compound & space group & case & functional & remark & net moment [μB/atom] & observed \\
\hline
VTiO4 & Cm & +3% strain applied along the [010] axis & DFT-PBE & - & 0.2 & - \\
BiNiRe & F-43m & - & DFT-PBEsol & - & 0.9 & - \\
Co2VGe & Fm-3m & P = 4 GPa & DFT (r2SCAN) & - & 0.8 & - \\
AlCuNiCo & I-4m2 & - & WC & - & 0.2 & - \\
MoVSSe3 & P3m1 & - & PBE+D3(BJ) & - & 0.1 & - \\
MnMg3Rb4F12 & R-3m & - & DFT (r2SCAN) & - & 0.2 & - \\
pyrophanite (MnTiO3) & R-3 & on the lattice of ZnTiO3 & WC & - & 1.0 & - \\
Fe3Co2Pt & P-3m1 & - & DFT-PBEsol & - & 2.0 & - \\
FeNi3 & Pmmn & - & DFT-PBE & - & 1.2 & FeNi3 (Cu3Au type, Pm-3m): saturation moment per atom = 1.2 μB (ordered, approximate) \\
R-phase FeBiO3 & - & ε_biax = +1.5% in the (0001) plane & hybrid DFT (HSE06) & - & 0.0 & FeBiO3 (perovskite): saturation moment per atom = 0.01 μB (in a saturating field, 5 K, weak ferromagnetism of canted antiferromagnet, epitaxial film, SQUID magnetometry) \\
Fe3Co & R-3m & - & DFT-PBE & doubtful & 1.4 & Fe0.75Co0.25 (alloy, Im-3m): saturation moment per atom = 2.45 μB (magnetization) \\
L12 AuFe3 & - & - & DFT (r2SCAN) & - & 2.2 & - \\